FeCo3Pd3 [Imm2], at a pressure of 4 GPa by DFT-PBEsol → a-axis lattice constant 2.624 Å, unit-cell parameter b 3.521 Å, lattice constant c 18.59 Å, theoretical density 10.67 g/cm3, mean nearest-neighbour distance 2.474 Å, shortest Co nearest-neighbour distance 2.340 Å
CsNaLaRuO6 [F-43m] by DFT-r2SCAN → a-axis lattice constant 8.547 Å, theoretical density 5.232 g/cm3, mean nearest-neighbour distance 2.164 Å
Zr4PSe5 [C2/m], (001) plane strained biaxially by +2.4% by DFT-r2SCAN → a-axis lattice constant 16.96 Å, unit-cell parameter b 3.851 Å, lattice constant c 7.538 Å, theoretical density 5.470 g/cm3, mean nearest-neighbour distance 2.665 Å, shortest Se nearest-neighbour distance 2.683 Å
Co2Ni2AgAl5 [P2/m] by DFT-r2SCAN → a-axis lattice constant 6.528 Å, unit-cell parameter b 2.810 Å, lattice constant c 6.750 Å, theoretical density 6.415 g/cm3, mean nearest-neighbour distance 2.476 Å, angle between the a and c axes of the conventional cell 92.20 degrees
HfTiCSi [Pm] by DFT-r2SCAN → a-axis lattice constant 4.830 Å, unit-cell parameter b 3.243 Å, lattice constant c 7.281 Å, theoretical density 7.846 g/cm3, mean nearest-neighbour distance 2.225 Å, angle between the a and c axes of the conventional cell 98.53 degrees
C7H8N4Te [P2_1] by HSE06+D3 → a-axis lattice constant 4.530 Å, unit-cell parameter b 5.651 Å, lattice constant c 17.51 Å, theoretical density 2.044 g/cm3, mean nearest-neighbour distance 1.207 Å, angle between the a and c axes of the conventional cell 88.55 degrees
Pt3Cu4 [R3m], -1% biaxial strain in the (0001) plane by DFT-r2SCAN → a-axis lattice constant 2.666 Å, lattice constant c 45.17 Å, theoretical density 15.04 g/cm3, mean nearest-neighbour distance 2.584 Å, shortest Pt nearest-neighbour distance 2.637 Å, longest center-to-vertex distance in the Pt coordination polyhedron 2.924 Å
Mn3CuAl4 [Pmmm] by DFT-PBEsol → a-axis lattice constant 2.849 Å, unit-cell parameter b 4.176 Å, lattice constant c 8.367 Å, theoretical density 5.609 g/cm3, mean nearest-neighbour distance 2.521 Å, shortest Cu nearest-neighbour distance 2.528 Å
AuAl [Cmcm] by DFT-r2SCAN → a-axis lattice constant 3.194 Å, unit-cell parameter b 10.30 Å, lattice constant c 4.094 Å, theoretical density 11.05 g/cm3, mean nearest-neighbour distance 2.565 Å [experimental value: AuAl (monoclinic B31, P21/m): density 10.7 g/cm³]
Cu2PbS2Te [Imm2] by DFT-PBEsol → a-axis lattice constant 3.897 Å, theoretical density 6.369 g/cm3, mean nearest-neighbour distance 2.379 Å, shortest Cu nearest-neighbour distance 2.200 Å, longest center-to-vertex distance in the Cu coordination polyhedron 2.221 Å
V2Rh3 [Immm] by DFT-PBEsol → a-axis lattice constant 2.701 Å, unit-cell parameter b 3.586 Å, lattice constant c 13.74 Å, theoretical density 10.24 g/cm3, mean nearest-neighbour distance 2.582 Å
MnFe5GeGa [Amm2], uniaxial strain ∥ [010]: +1.5% by DFT-PBEsol → a-axis lattice constant 4.083 Å, unit-cell parameter b 5.156 Å, lattice constant c 8.734 Å, theoretical density 8.606 g/cm3, mean nearest-neighbour distance 2.455 Å, shortest Fe nearest-neighbour distance 2.425 Å
In2GaTe2S [P4mm], at a pressure of 3 GPa by r2SCAN+D3(BJ) → a-axis lattice constant 3.615 Å, lattice constant c 12.08 Å, theoretical density 6.173 g/cm3, mean nearest-neighbour distance 2.804 Å, shortest Te nearest-neighbour distance 2.783 Å, longest center-to-vertex distance in the Te coordination polyhedron 3.053 Å
delafossite AgScO2 [R-3m] by DFT-HSE06 → a-axis lattice constant 3.217 Å, lattice constant c 18.55 Å, theoretical density 5.540 g/cm3, mean nearest-neighbour distance 2.085 Å [experimental value: a = 3.211, c = 18.538 Å (3-layer polytype, powder)]
C6N6O3 [P2_1/c], at a pressure of 2 GPa by r2SCAN+D3(BJ) → a-axis lattice constant 13.05 Å, unit-cell parameter b 8.495 Å, lattice constant c 6.248 Å, theoretical density 1.964 g/cm3, mean nearest-neighbour distance 1.271 Å, shortest N nearest-neighbour distance 1.152 Å [experimental value: C6N6O3 (P21/c): a = 13.639, b = 8.899, c = 6.925 Å (single crystal, 293 K, single-crystal diffraction, on the paper's own axes)]
Li2TeCl6 [P-31m], uniaxial strain ∥ [1-100]: +4.5% by HSE06+D3 → a-axis lattice constant 6.615 Å, lattice constant c 6.012 Å, theoretical density 2.657 g/cm3, mean nearest-neighbour distance 2.526 Å, shortest Li nearest-neighbour distance 2.525 Å, longest center-to-vertex distance in the Li coordination polyhedron 2.641 Å